First-principles data

Calculations on CuPdHfGe2 (I-4m2, no. 119) with hybrid DFT (HSE06) yield a formation enthalpy of -0.5 eV per atom.
Calculations on Al4Cu4Mo3V (I4mm, no. 107) with DFT (r2SCAN) yield a volume of 14 Å^3/atom.
With DFT-PBEsol, we obtain for Mn6SSe2Te3 (Pm, no. 6) (in the unit cell of Mg6SSe2Te3) an electronic density of states near the Fermi level (within about 0.4 eV) of 0.517 states/eV per atom, a spin polarization ratio near the Fermi energy of -68.05 % and a highest spin moment of any atom of 4.460 μ_B.
With DFT-PBEsol, we obtain for Pb4SSe2Te (P4/mmm) a volume of 29 Å^3/atom.
Calculations on HgAu2GeTe4 (I-42m, no. 121) (ε_[100] = -1%, uniaxial) with hybrid DFT (HSE06) yield a volume of 32 Å^3/atom.
Calculations on AlNiPdBa (R3m, no. 160) with DFT-PBEsol (remark: doubtful) yield a Drude ħω_p (c-axis component) of 2.541 eV.
With MACE-MPA-0 (machine-learned potential), we obtain for SrY2Ag2Au (I4mm) a volume of 26 Å^3/atom.
Calculations on PdCu4La (F-43m, no. 216) with PET-MAD-S 1.6 (machine-learned potential) yield a Hill-averaged shear modulus GH of 35.38 GPa, an isotropic Young's modulus in the Voigt–Reuss–Hill (VRH) scheme of 94.44 GPa, an elastic constant C11 of 145.5 GPa, an elastic constant C12 of 70.00 GPa, an elastic constant C44 of 33.88 GPa and a ν (Hill average) of 0.335.
With PET-OMat-S (machine-learned potential), we obtain for Si10GeC (Cm, no. 8) a bulk modulus K of 90 GPa.
With DFT (r2SCAN), we obtain for Cd5ZnSe6 (P31m, no. 157) a highest Gamma-point phonon wavenumber of the calculated cell of 201.5 cm-1 and a ΔH_mix relative to CdSe (P63mc) and ZnSe (P63mc) of 4.013 meV/atom.
Calculations on ZnZrMg (P4/nmm, no. 129) (+1.2% biaxial strain parallel to (001)) with DFT-PBEsol yield an electronic density of states near the Fermi level (within about 0.2 eV) of 0.603 states/eV per atom, an energy difference ΔE with respect to the unstrained lattice of 1.928 meV/atom and a mean in-plane normal stress in the tension-positive convention of 1.248 GPa.
In the lab, unstrained YSi (Cmcm) shows a band gap of 0 eV (metallic, no gap). With WC, we obtain for CrB-type yttrium monosilicide (ε_[010] = -4.5%, uniaxial) a calculated band gap of 0.0 eV.
Calculations on Cs2NiF5 (P4/mmm) (-2.4% uniaxial strain along [001]) with DFT (r2SCAN) yield a calculated band gap of 1.3 eV.
With DFT (r2SCAN), we obtain for NiNbTa (Fmmm, no. 69) a calculated band gap of 0.0 eV.
Calculations on Mg3Ti4 (P6/mmm, no. 191) with DFT-PBEsol yield an electronic density of states near the Fermi level (within about 0.2 eV) of 1.472 states/eV per atom, a Hill-averaged shear modulus GH of 27.94 GPa, an isotropic Young's modulus in the Voigt–Reuss–Hill (VRH) scheme of 74.94 GPa, an elastic constant C11 of 124.5 GPa, an elastic constant C12 of 63.56 GPa and an elastic constant C13 of 47.47 GPa.
With vdW-DF2, we obtain for InLaS2 (R3m, no. 160) a direction-averaged hole mass mh (harmonic mean) of 0.516 m_e.
With hybrid DFT (HSE06), we obtain for SnGeN2 (I-42d, no. 122) (remark: without LO-TO splitting) a highest phonon wavenumber at q = 0 (without LO–TO splitting) of 820 cm-1.
With HISS, we obtain for SnCdRhRu (F-43m, no. 216) a calculated band gap of 0.0 eV.
Calculations on Ti3TeSe5 (P31m, no. 157) with rVV10 yield a bulk modulus K of 36 GPa.
With hybrid DFT (HSE06), we obtain for InRh2Mg (Fm-3m, no. 225) a minimum optical phonon frequency ω_min at the Γ point (imaginary modes negative) of 175.5 cm-1.
Calculations on BiZn2Sr2SbF2 (P4mm, no. 99) (in the unit cell of Ba2Zn2BiSbF2) with hybrid DFT (HSE06) (remark: without LO-TO splitting) yield a highest phonon wavenumber at q = 0 (without LO–TO splitting) of 218 cm-1.
With DFT (r2SCAN), we obtain for Sr4Te2BrCl3 (Cm) a calculated minimum vertical band gap of 3.424 eV.
Calculations on Ba2AlIn3Se4Te4 (Pm) with DFT (r2SCAN) yield an average bond length from Al to its 4 closest atoms of 2.539 angstrom and an average bond length from In to its 4 closest atoms of 2.712 angstrom.
In experiments on PbCl4 (C2/c), the volume is 30.40 Å³/atom (150 K, diffraction). With PBEsol+D3(BJ), we obtain for PbCl4 (I-42m) a volume of 28 Å^3/atom.
Calculations on Au2LiNaF8 (C2/m, no. 12) with PBE0 (remark: without LO-TO splitting) yield a highest phonon wavenumber at q = 0 (without LO–TO splitting) of 619 cm-1.
With r2SCAN+D3(BJ), we obtain for AlGa3NAs3 (Pm, no. 6) (+1% biaxial strain parallel to (001)) a volume of 19 Å^3/atom.
With SG4, we obtain for Rb2Na2ZrS3Se (P1) an average electron effective mass of 0.59 m_e.
With mBEEF, we obtain for Pd3CaB (P4mm, no. 99) an electronic density of states near the Fermi level (within about 0.2 eV) of 0.400 states/eV per atom.
With MACE-MPA-0 (machine-learned potential), we obtain for Ta2Ni4Al3Ga3 (I4/mmm) a Hill-averaged shear modulus GH of 63.29 GPa, an isotropic Young's modulus in the Voigt–Reuss–Hill (VRH) scheme of 169.0 GPa, an elastic constant C11 of 251.7 GPa, an elastic constant C12 of 119.9 GPa, an elastic constant C13 of 148.8 GPa and an elastic constant C33 of 200.5 GPa.
Calculations on TiZn2GeO6 (R3, no. 146) with BEEF-vdW yield a calculated band gap of 2.5 eV.
With DFT (r2SCAN), we obtain for Au4SnGe3As4 (P1) a formation enthalpy of -0.1 eV per atom.
Calculations on Mg2SeTe (P3m1, no. 156) with r2SCAN+D3(BJ) (remark: without LO-TO splitting) yield a highest phonon wavenumber at q = 0 (without LO–TO splitting) of 302 cm-1.